Simulation summary

Compound  Symmetry  System  Theory  Average volume per atom [Å³/atom]  measured
chalcopyrite BeSiN2  I-42d  -  LDA  8.2  BeSiN2 (Pna21): volume = 8.36 Å³/atom (diffraction)
In₂AlSbAs₂  P3m1  -  PBEsol  28.3  -
Al₄PAs₂Sb  P-42m  uniaxial strain ε = +2.4% along [110]  GFN1-xTB (tight binding)  22.5  -
Cs₂Te  Fm-3m  -  MS0  60.6  -
ordered Mg₀.₇₅Hg₀.₂₅O  Imm2  -  PBEsol  12.6  -
AuSn₂In  P4/mmm  -  r2SCAN  24.0  -
WTe₃Se₈  R-3m  -  r2SCAN+rVV10  27.2  -
W₂IrNi  Pmm2  uniaxial strain ε = +1.5% along [100]  HSE12s  14.0  -
BaCa₂S₃  P-3m1  -  r2SCAN  26.3  -
ordered NbS₀.₅Se₁.₅  P3m1  -  r2SCAN+D3(BJ)  21.1  -
Cu₂InGaTe₄  I-42m  -  r2SCAN+D3(BJ)-ATM+SOC  28.4  -
YScP2  R-3m  -  SCAN+rVV10  20.6  -